Calculated properties

Mg₃BPb (Pm3̄m) was studied in PBEsol, where its formation energy per atom equals 0.2 eV per atom.
Cs₂AgSbCl₆ double perovskite (+3.6% equibiaxial strain in (111)) was studied in CHGNet 0.3.0 (machine-learned potential), where its cell volume per atom equals 33 A^3/atom. In the lab, unstrained Cs2AgSbCl6 (Fm-3m) shows a volume of 30.32 Å³/atom (213 K, diffraction).
GaAlSb₂ (P4̄m2) was studied in PBEsol, where its mass density equals 4.874 g cm⁻³, its mean nearest-neighbour (NN) spacing equals 2.657 Å, its unit-cell edge length a equals 4.347 Å, its unit-cell parameter c equals 6.134 Å and its mean bond length between the Sb site and its 4 nearest neighbours equals 2.660 Å.
Within PBE+D3(BJ), Ba₂ZnN₂ (I4/mmm) (remark: doubtful) is found to have an orientationally averaged effective hole mass (harmonic average) of 0.643 mₑ.
rutile-type SiO₂ (at 4 gigapascals) was studied in GW (G₀W₀@PBEsol), where its computed direct band gap equals 8.493 eV. As measured, SiO2 (P42/mnm) at ambient pressure has an optical gap of 8.75 eV (single crystal, 290 K, optical absorption threshold).
c-BN (+1% equibiaxial strain in (110)) was studied in PBE+D3, where its cell volume per atom equals 6 A^3/atom. Experiment gives unstrained BN (F-43m) a volume of 5.91 Å³/atom (diffraction).
Within LDA, Li₂CN₂ (I4/mmm) is found to have a cell volume per atom of 11 A^3/atom. In the lab, it shows a volume of 11.78 Å³/atom (diffraction).
rock salt LaTe (Fm3̄m) (-1.5% equibiaxial strain in (111)) was studied in MACE-MPA-0 (machine-learned potential), where its strain energy equals 2.381 meV per atom and its mean in-plane normal stress in the tension-positive convention equals -0.741 GPa.
Within PBEsol, Ag (at 3 gigapascals) is found to have a cell volume per atom of 16 A^3/atom. Experimentally, Ag (Fm-3m) at ambient pressure has a volume of 17.05 Å³/atom (293 K, diffraction).
wurtzite ZnS (+1.5% equibiaxial strain in (0001)) was studied in PET-OMAD-S (machine-learned potential), where its strain energy equals 3.987 meV per atom and its mean in-plane normal stress in the tension-positive convention equals 2.179 GPa.
Within PBE, B1 LiCl is found to have a VRH shear modulus G of 20.41 GPa, a polycrystalline Young's modulus (Hill) of 50.52 GPa, an elastic stiffness constant C11 of 52.34 GPa, an elastic stiffness constant C12 of 22.03 GPa, an elastic stiffness constant C44 of 24.90 GPa and an isotropic Poisson ratio (VRH) of 0.238. As measured, LiCl (Fm-3m) has a shear modulus of 19.23 GPa (rock salt, 295 K, Hill average of measured single-crystal constants, ultrasonic pulse), a Young's modulus of 47.97 GPa (NaCl structure, polycrystal, 298 K, Voigt-Reuss-Hill average of single-crystal constants, from single-crystal elastic constants), a C11 of 49.4 GPa (single crystal, 300 K), a C12 of 23.8 GPa, a C44 of 24.95 GPa (B1, single crystal, 298 K, adiabatic) and a Poisson's ratio of 0.217 (rock salt, 300 K, Hill average of single-crystal constants, ultrasonic pulse).
Ge (at 4.5 gigapascals) was studied in PBEsol, where its isotropic Poisson ratio (VRH) equals 0.254, its isotropic aggregate VP equals 5.313 km/s, its polycrystalline shear wave velocity equals 3.053 km/s and its Debye temperature ΘD from the average sound velocity equals 362.9 K. Experiment gives Ge (Fd-3m) at ambient pressure a transverse speed of sound of 3.26 km/s. Experiment gives Ge (cubic, Fd-3m) at ambient pressure a Poisson's ratio of 0.278 and a longitudinal speed of sound of 5.295 km/s (0 K). Experiment gives Ge (diamond, Fd-3m) at ambient pressure a Debye temperature of 370 K.
Within vdW-DF-cx, InBNSb (R3m) is found to have an electronic density of states near the Fermi level (within about 0.2 eV) of 0.133 states/eV per atom.
GeSi₃ (P3m1) (-1.5% strain along [0001], no Poisson relaxation) was studied in r2SCAN, where its computed direct band gap equals 0.913 eV.
Within PBEsol, Heusler TiCu₂In (Fm3̄m) (remark: without LO-TO splitting) is found to have a highest optical phonon frequency at Γ of 218 cm^-1.
Within PET-OMAD-S (machine-learned potential), Na3YLu2S6 (C2/m) is found to have a B0 of 43 GPa.
Within HSE06, In2GaN3 (P-3m1) (on the lattice of Sc2GaN3) is found to have a computed band gap Eg of 1.7 eV.
AgAu (P4/mmm) was studied in PET-OMAD-S (machine-learned potential), where its B0 equals 135 GPa.
Within LDA, ZnSiN₂ (P3m1) is found to have a Debye temperature ΘD from the average sound velocity of 691.1 K.
ZnSe (P63/mmc) was studied in PW91, where its cell volume per atom equals 19 A^3/atom. In the lab, ZnSe (F-43m) shows a volume of 22.76 Å³/atom (diffraction).
IrCu (P6̄m2) was studied in r2SCAN, where its ρ0λ averaged over transport directions equals 6.537 10⁻¹⁶ Ω m², its basal-plane ρλ equals 5.884 10⁻¹⁶ Ω m², its ρ0 × λ (∥ c) equals 8.404 10⁻¹⁶ Ω m², its isotropic Poisson ratio (VRH) equals 0.338, its isotropic aggregate VP equals 4.876 km/s and its polycrystalline shear wave velocity equals 2.411 km/s.
CsAu (Pm3̄m) (+2.4% equibiaxial strain in (110)) was studied in PBEsol, where its cell volume per atom equals 37 A^3/atom. In the lab, unstrained CsAu (Pm-3m) shows a volume of 38.60 Å³/atom (293 K, diffraction).
Within r2SCAN, zinc blende HgTe (at 2 gigapascals) is found to have a cell volume per atom of 34 A^3/atom. In the lab, HgTe (F-43m) at ambient pressure shows a volume of 34.01 Å³/atom (diffraction).
SrNi₂Ge₂ (I4/mmm) was studied in LDA, where its electronic density of states near the Fermi level (within about 0.2 eV) equals 0.630 states/eV per atom.